GGA-PBEsol predicts that Sn2Ge3Se2Te3 (space group Cm, No. 8) (under biaxial strain of +3% in the (001) plane) has a volume of 27.9 Å³ per atom.

r2SCAN+D3(BJ) gives a free-standing 2D crystal of AgGaSSe (remark: doubtful) a work function of 5.84 eV.

LDA predicts that a free-standing 2D crystal of Ga3TeSeS (in-plane ε_xx = ε_yy = +1.5%) has an ionization energy of 5.84 eV.

MS2 gives the niobium rhenium silicide NbReSi (space group P-62m, No. 189) (remark: doubtful: it includes the strain energy of another functional's geometry) a formation energy of -0.42 eV per atom.

GGA-PBE gives rock salt muriate of potash (space group Fm-3m, No. 225) a computed band gap of 5.05 eV. When it is measured, the band gap is 8.5 eV (NaCl structure, approximate value).

PBE+D4 predicts that Al2SeS (space group P-6m2, No. 187) has a static dielectric constant of 8.3.

MACE-MPA-0 (machine-learned potential) gives B2 TiPd (space group Pm-3m) (remark: doubtful: the cell is unstable against strain in DFT) an elastic constant C11 of 93.59 GPa, an elastic constant C12 of 137.7 GPa and an elastic constant C44 of 45.04 GPa.

SevenNet-l3i5 (machine-learned potential) predicts that magnetite (triiron tetraoxide) (-1% uniaxial strain parallel to [001]) has a volume of 11.1 Å³ per atom. In the lab, unstrained Fe3O4 (Fd-3m) shows a volume of 10.56 Å³/atom (diffraction).

GGA-PBE predicts that mercury gallium sulfide (space group P-42m, No. 111) has a computed smallest direct gap of 1.206 eV. Experimentally, HgGa2S4 (I-4) has a smallest direct gap of 2.84 eV.

GGA-PBE predicts that Cd4SbB3O10 (space group Cm) (-1% biaxial strain in the (010) plane) has a hole mass (harmonic mean over directions) of 2.490 m_e, an energy relative to the unstrained cell of 1.401 meV/atom and a mean in-plane stress, positive in tension of -1.570 GPa.

r2SCAN+rVV10 gives Ga2SeS (space group P-3m1, No. 164) a shear modulus (Hill average) of 21.39 GPa, a Young's modulus (Hill average) of 53.07 GPa, an elastic constant C11 of 112.9 GPa, an elastic constant C12 of 29.75 GPa and an elastic constant C13 of 9.93 GPa.

HSE06@PBE predicts that GaBNP (space group P-6m2, No. 187) has a computed band gap of 0.63 eV.

GGA-PBEsol predicts that TiLi2Al intermetallic (space group Fm-3m, No. 225) (remark: without LO-TO splitting) has a highest zone-center phonon of 473 cm⁻¹.

GGA-PBEsol gives GaBi3Al4O12 (space group R3) a computed smallest direct gap of 2.607 eV.

PET-OMat-S (machine-learned potential) predicts that GeSn2 (space group I-4m2) has a volume of 32.3 Å³ per atom.

GGA-PBE predicts that InPS4 (space group I-4, No. 82) (+2% biaxial strain in (001), no Poisson relaxation) has an energy relative to the unstrained cell of 1.697 meV/atom and a mean in-plane stress, positive in tension of 0.578 GPa.

r²SCAN gives Rb2AgSbCl6 (space group Fm-3m, No. 225) a lattice constant a of 10.61 Å, a density of 3.410 g/cm³ and a mean distance to the nearest neighbour of 2.863 Å.

GGA-PBEsol predicts that Y2CoAgBi2 intermetallic (space group R3m, No. 160) (under biaxial strain of +2% in the (0001) plane) has a computed smallest direct gap of 0.232 eV.

SCAN predicts that face-centered cubic iridium has a volume of 13.6 Å³ per atom. Experiment gives it a volume of 14.15 Å³/atom (diffraction).

r²SCAN predicts that KEuPd5Ag5 intermetallic (space group Cmm2, No. 35) has a volume of 19.9 Å³ per atom.

WC gives a free-standing 2D crystal of Mo2ReS3Se3 (in-plane ε_xx = ε_yy = +2%) (remark: doubtful) a work function of 4.14 eV.

GGA-PBE predicts that the lanthanum yttrium oxide La4Y2O9 (space group C2/m, No. 12) (at 10 gigapascals) has a volume of 14.7 Å³ per atom.

MACE-MPA-0 (machine-learned potential) predicts that Sc2AgSn intermetallic (space group F-43m, No. 216) (remark: doubtful: the cell is unstable against strain in DFT) has an elastic constant C11 of 33.92 GPa, an elastic constant C12 of 63.73 GPa and an elastic constant C44 of 9.71 GPa.

GGA-PBEsol predicts that KLaBiTaO6 (space group P4mm, No. 99) has a volume of 15.6 Å³ per atom.

PBEsol0 predicts that the scandium gallium aluminum nitride Sc3Ga2AlN6 (space group Cm, No. 8) has a computed smallest direct gap of 4.228 eV.

GLLB-SC gives the scandium gallium oxide ScGaO3 (space group R3c, No. 161) (-3% [0001] uniaxial strain, lateral dimensions fixed) an electron effective mass of 0.51 electron masses.

PET-OMAD-S (machine-learned potential) gives Sn2ZnCd3SSe5 (space group P3m1, No. 156) a lowest optical phonon at the zone centre (negative if imaginary) of -30.83 cm⁻¹.

r2SCAN+rVV10 gives HfTiSi4N8 (space group Pm) (remark: doubtful: it includes the strain energy of another functional's geometry) a formation energy of -1.32 eV per atom.

PET-OMat-S (machine-learned potential) predicts that SnGe9 (space group Imm2) has a lowest optical phonon at the zone centre (negative if imaginary) of 50.46 cm⁻¹.

SevenNet-0 (machine-learned potential) gives the zinc hafnium tin oxide Zn2HfSnO6 (space group R3, No. 146) (under biaxial strain of +1.2% in the (11-20) plane) an energy relative to the unstrained cell of 2.653 meV/atom and a mean in-plane stress, positive in tension of 2.963 GPa.

r2SCAN+D3(BJ) predicts that a free-standing 2D crystal of Zr4SSeTe6 has a density of states within about 0.2 eV of the Fermi level of 0.190 states/eV per atom.

GGA-PBE predicts that MgZnSe2 (space group P63mc) (+3.6% biaxial strain in the (0001) plane) has a volume of 26.4 Å³ per atom.